First-principles data

r2SCAN+rVV10 run on HgReO4 (mercury(I) perrhenate) in #166 finished: formation energy = -1.35 eV per atom
GGA-PBE run on V2MnBC2 in #63, treated as non-magnetic finished: volume = 8.7 Å3/atom
LDA run on Gd3Mg5Tl4 in P2/m finished: net magnetization = 0.00 μB/atom
r2SCAN+D4 run on BiAlBr4 in #144 finished: net magnetization = 0.00 μB/atom
BEEF-vdW run on AcNi2As2 in #139 finished: formation energy = -0.74 eV per atom
r²SCAN run on GdYFe4 in #166 finished: volume = 16.7 Å3/atom
GGA-PBE run on KAg2PS4 in #121 finished: volume = 23.5 Å3/atom [measured: volume = 22.56 Å³/atom (diffraction)]
r²SCAN run on Ba2GdPaO6 in #225 finished: O2 release energy = 11.64 eV per molecule, first-step weight loss due to O2 release = 1.1 %
HSE run on YAg2BS4 in #121 finished: theoretical band gap = 0.88 eV
a learned potential, which relaxed it where DFT didn't run on PbFeO2Cl in #99 finished: V (MLIP-relaxed) = 17.75 Å3/atom, ΔEf (MLIP-only relaxation) = -1.387 eV per atom, distance to the convex hull for the structure optimised solely with a machine-learnt potential = 115 meV/atom
r2SCAN+rVV10 run on K2AgBr3F in #38 finished: formation energy = -1.51 eV per atom
the RPA on the volume (on PBEsol's orbitals) run on Li2CeF6 in #162 finished: volume in the random-phase approximation = 12.13 Å3/atom